DFT results

Crystal	Space group	System	Functional	Remark	Result	measured
Ta9Ir	C2/m	-	PET-OMat-S (machine-learned potential)	-	formation energy -0.17 eV per atom	-
trigonal InAlB2N4	P3m1	-	GGA-PBEsol	doubtful	direction-averaged optical dielectric constant 6.638; long-wavelength refractive index n∞ averaged over polarisation directions 2.576	-
tetragonal Ti5WMn4	P4/mmm	-	HSE06	-	electronic density of states near the Fermi level (within about 0.2 eV) 0.654 states/eV per atom	-
V2RhPt	P4/mmm	-	r²SCAN	-	formation energy -0.51 eV per atom	-
cubic V7Ni	Im-3m	-	GGA-PBEsol	-	lowest Γ-point phonon frequency excluding acoustic modes (imaginary reported as negative) 137.1 cm^-1	-
orthorhombic Ag12CuAu	Cmmm	-0.5% uniaxial strain along [100]	GGA-PBEsol	-	V/N 16.3 Å^3/atom	-
orthorhombic Cu2ZnSiS2Se2	Fmm2	-	MS2	doubtful	directional harmonic mean hole mass ⟨1/mh*⟩⁻¹ 0.483 m₀	-
tetragonal zircon bismuth vanadate	I41/amd	+0.8% biaxial strain in the (100) plane	HSE06	-	c-axis lattice parameter 6.471 Å; volumetric mass density 6.205 g/cm3; average nearest-neighbor distance ⟨dNN⟩ 1.819 Å; minimum distance from V to its nearest neighbors 1.706 Å; longest V–neighbour distance in the first coordination sphere 1.708 Å; out-of-plane strain normal to (100) -0.558 %	unstrained BiVO4 (dreyerite, I41/amd): density 6.25 g/cm³ (X-ray); unstrained BiVO4 (I41/amd): a = 7.303, c = 6.584 Å (diffraction)
tetragonal RbNa2VO4	I-42m	-	HSE06	doubtful	directional harmonic mean hole mass ⟨1/mh*⟩⁻¹ 3.536 m₀	-
AgBr3	R-3m	-	AM05	-	V/N 31.2 Å^3/atom	-
monoclinic Al2Hf2O7	C2/m	-	MACE-MPA-0 (machine-learned potential)	-	formation energy -3.26 eV per atom	-
CoRhAs2	Pmn21	-	PET-OMat-S (machine-learned potential)	-	V/N 14.8 Å^3/atom	-
tetragonal MgZn8	I4/mmm	-	PET-OMAD-S (machine-learned potential)	-	V/N 14.7 Å^3/atom	-
trigonal BaPb2Te3	P-3m1	+1% biaxial strain in the (0001) plane, other dimensions held	HSE06	-	energy at which optical absorption first reaches 10 per micrometre 2.382 eV; reflectivity at 589 nm 37.65 %; 589 nm refractive index 4.174; extinction coefficient k at 589 nm 0.088; 193 nm refractive index 0.915; extinction coefficient k at 193 nm 1.337	-
ThCu2As2	P-3m1	-	MACE-MPA-0 (machine-learned potential)	without LO-TO splitting	ω_max(Γ) 181 cm^-1	-
Al4NPAs2	P3m1	-	GFN1-xTB (tight binding)	-	lowest Γ-point phonon frequency excluding acoustic modes (imaginary reported as negative) 33.93 cm^-1	-
trigonal B2SbAs	P3m1	-	HSE06	-	energy difference ΔE with respect to the Cm arrangement having 44% dissimilar-atom pairs 10.65 meV/atom	-
Ca2LaNbO6	P21/c	-1% uniaxial strain along [001]	GGA-PBEsol	-	electron effective mass 1.11 m₀	-
Cd3S2Se	P-4m2	-	HSE06	-	volumetric mass density 4.984 g/cm3; average nearest-neighbor distance ⟨dNN⟩ 2.581 Å; cell parameter a 4.227 Å; c-axis lattice parameter 17.91 Å; mean bond length between the Cd site and its 4 nearest neighbours 2.588 Å	-
tetragonal Ni2AuZn	I4/mmm	-	TPSS	-	Fermi-surface average of vF 3.022 10⁵ m/s	-
RuCo2NiAl4	P4/mmm	-	r²SCAN	-	electronic density of states near the Fermi level (within about 0.2 eV) 0.289 states/eV per atom; spin polarization near the Fermi level 18.08 %; largest local spin magnetic moment μ_spin 0.616 Bohr magnetons	-
tetragonal Sr2RhPt3Si4	P-4m2	-	PBEsol+DMFT	-	computed energy band gap 0.00 eV	-
Mg3Zn3S2Se4	P3m1	-	PET-OMat-S+D3(BJ) (machine-learned potential)	-	V/N 23.1 Å^3/atom	-
monoclinic C4H6N6O3	C2/c	-	HSE06+D3	-	computed minimum direct band gap 3.444 eV	-